{"compound": "Sc₂Co₂Zn intermetallic", "space_group": "No. 71", "method": "PET-OMat-S (machine-learned potential)", "bulk modulus [GPa]": 111}
{"compound": "La₄Bi₃Te (lanthanum bismuth telluride)", "space_group": "No. 65", "method": "rVV10", "remark": "doubtful: it includes the strain energy of another functional's geometry", "energy relative to the I4/mmm order [meV/atom]": 1.821}
{"compound": "MgMn₂SiO₆", "space_group": "No. 146", "method": "r2SCAN", "remark": "not the ground state", "volume [Å³ per atom]": 9.5}
{"compound": "RbErS₂ (rubidium erbium sulfide)", "space_group": "No. 166", "system": "+1% [1-100] uniaxial strain", "method": "PBEsol", "lattice constant c [Å]": 22.54, "density [g/cm³]": 5.004, "mean distance to the nearest neighbour [Å]": 2.866, "shortest distance from Rb to its first shell of neighbours [Å]": 3.281, "longest distance from Rb to its first shell of neighbours [Å]": 3.286, "mean transverse strain [%]": -0.383, "expt.": "unstrained RbErS2 (R-3m): a = 4.026, c = 22.802 Å (293 K, diffraction)"}
{"compound": "SrSnV₂O₈ (strontium tin vanadium oxide)", "space_group": "No. 164", "method": "PBEsol", "energy of formation [eV per atom]": -2.42}
{"compound": "Pt₂AgNiSi₄ (platinum silver nickel silicide)", "space_group": "No. 6", "method": "BLYP", "energy of formation [eV per atom]": -0.16}
{"compound": "Hf₅W₂ intermetallic", "space_group": "No. 166", "method": "optB88-vdW", "remark": "doubtful: the cells may differ in a second way, such as a distortion that only some of them made, so their differences needn't come from the stated change", "density of states within about 0.2 eV of the Fermi level [states/eV per atom]": 1.467}
{"compound": "C5H7Br2N5", "space_group": "Pnma", "method": "HSE06+D3", "volume [Å³ per atom]": 11.8}
{"compound": "Y4PSe2S", "space_group": "P2/m", "method": "PBEsol", "energy of formation [eV per atom]": -1.95}
{"compound": "ordered Cd₀.₅Hg₀.₅S₀.₅Se₀.₅", "space_group": "No. 156", "method": "MACE-MPA-0 (machine-learned potential)", "lowest optical phonon at the zone centre (negative if imaginary) [cm⁻¹]": 30.78}
{"compound": "InB₃N₂As₂", "space_group": "No. 8", "system": "3 GPa", "method": "PBEsol", "density of states within about 0.2 eV of the Fermi level [states/eV per atom]": 0.213}
{"compound": "NaHg₂GaS₄ (sodium mercury gallium sulfide)", "space_group": "No. 121", "method": "PBEsol", "bulk modulus [GPa]": 49}
{"compound": "ordered MgSi₀.₂₅Ge₀.₇₅P₀.₅As₁.₅", "space_group": "No. 1", "system": "-1.5% [001] uniaxial strain", "method": "r2SCAN", "hole mass (harmonic mean over directions) [m_e]": 0.259, "energy relative to the unstrained cell [meV/atom]": 1.319, "uniaxial stress, positive in tension [GPa]": -1.180}
{"compound": "Y₂NiPdAs₂ (yttrium nickel palladium arsenide)", "space_group": "No. 26", "system": "-0.8% [010] uniaxial strain", "method": "PBEsol+DMFT", "largest lasting moment of a d shell in the paramagnet [μB]": 0.042, "largest instantaneous moment of a d shell [μB]": 0.963, "mass enhancement of the quasiparticles": 1.051}
{"compound": "Fe₇Ni₃ intermetallic", "space_group": "No. 12", "method": "HSE06", "density of states within about 0.2 eV of the Fermi level [states/eV per atom]": 0.364, "spin polarisation near the Fermi level [%]": -40.29, "largest spin moment on one atom [μB]": 3.177}
{"compound": "La₂TbAg intermetallic", "space_group": "No. 123", "method": "HSE03", "density of states within about 0.2 eV of the Fermi level [states/eV per atom]": 0.984, "spin polarisation near the Fermi level [%]": -17.81, "largest spin moment on one atom [μB]": 6.601}